Nb(V) in rhombohedral Na3VO3S in R3c (1 in 4) was studied in r2SCAN meta-GGA, where its theoretical largest energy gap near the Fermi level equals 3.426 eV and its theoretical energy gap between occupied and unoccupied states equals 3.426 eV. Ta substituting for Zr in ZrSiO4 in I41/amd (1 in 8) was studied in HSE06 hybrid DFT, where its theoretical largest energy gap near the Fermi level equals 4.234 eV, its theoretical energy gap between occupied and unoccupied states equals 2.166 eV, its total spin moment per cell equals 1 Bohr magnetons and its max. atomic spin moment m_s equals 0.778 Bohr magnetons. When undoped ZrSiO4 (I41/amd) is measured, the band gap is 7.1 eV (estimate from synchrotron-excited luminescence spectra). P(O) (4-fold site) in orthorhombic Sr2SnO4 in Cmce (1 in 16) was studied in HSE06 hybrid DFT, where its theoretical largest energy gap near the Fermi level equals 1.385 eV, its theoretical energy gap between occupied and unoccupied states equals 1.247 eV, its total spin moment per cell equals 1 Bohr magnetons and its max. atomic spin moment m_s equals 0.455 Bohr magnetons. As measured, undoped Sr2SnO4 (Cmce) has an optical gap of 4.6 eV (roughly, at an unstated temperature, by optical absorption). tetragonal Cd4HgSeTe4 in I-4 was studied in HSE06 hybrid DFT, where its theoretical largest energy gap near the Fermi level equals 1.145 eV and its theoretical energy gap between occupied and unoccupied states equals 1.145 eV.